When calcite-type FeBO3 is calculated with r2SCAN+U (remark: in its own antiferromagnetic order), the net magnetic moment is 0.00 μB/atom.
We ran optB86b-vdW on rock-salt UN and found that its volume is 14.2 Å³/atom. Measurements on UN (Fm-3m) find a volume of 14.56 Å³/atom (diffraction).